Calculated properties

Crystal, Space group, observed, Theory, Remark, Result
RbK2Mn2F7, I4/mmm, -, HSE06 hybrid DFT, -, theoretical smallest valence-to-conduction band separation at the same k-point 5.20 eV
orthorhombic Nb3O7F, Cmmm, "band gap = 3.39 eV (powder, UV-Vis diffuse reflectance)", HSE06 hybrid DFT, -, theoretical smallest valence-to-conduction band separation at the same k-point 2.76 eV; theoretical band gap with SOC 2.21 eV
monoclinic Hg2SBrCl, C2/m, -, HSE06 hybrid DFT, -, theoretical smallest valence-to-conduction band separation at the same k-point 2.82 eV; theoretical band gap with SOC 2.56 eV; theoretical spin-orbit-corrected direct band-gap energy 2.82 eV
double perovskite Ba2ScNbO6, Fm-3m, -, HSE06 hybrid DFT, -, theoretical smallest valence-to-conduction band separation at the same k-point 4.23 eV; theoretical band gap with SOC 4.20 eV
rhombohedral URb3Sb3Se8, R-3m, -, HSE06 hybrid DFT, -, theoretical smallest valence-to-conduction band separation at the same k-point 1.61 eV
Li3Er3SnS8, R-3m, -, HSE06 hybrid DFT, 4f levels left out, theoretical smallest valence-to-conduction band separation at the same k-point 1.70 eV; theoretical band gap with SOC 1.65 eV; theoretical spin-orbit-corrected direct band-gap energy 1.67 eV
orthorhombic Mn2O3F, Amm2, -, HSE06 hybrid DFT, -, theoretical smallest valence-to-conduction band separation at the same k-point 0.33 eV
monoclinic MgH2S2O8, P2_1/c, -, HSE06 hybrid DFT, -, theoretical smallest valence-to-conduction band separation at the same k-point 7.96 eV; theoretical band gap with SOC 7.96 eV